DFT results

compound & symmetry & case & measured & functional & result \\
\hline
Ta3N5 & Cmcm & - & formation enthalpy = -849.8 kJ/mol (powder, high-temperature oxide melt drop solution calorimetry) & DFT (PBEsol) & energy of formation -1.16 eV/atom \\
rock-salt barium oxide & - & r²SCAN-relaxed geometry & smallest direct gap = 3.98 eV (NaCl type, single crystal, 2 K, direct gap at X point) & G0W0@r2SCAN & calculated least direct gap 3.85 eV \\
TiNiSb & #216 & - & - & optB88-vdW & spin moment of Ti 0.00 μB \\
Na$_{2}$ZnGe$_{2}$S$_{6}$ & #9 & - & volume = 22.68 Å³/atom (293 K, diffraction) & revTPSS & volume 23.6 Å³/atom \\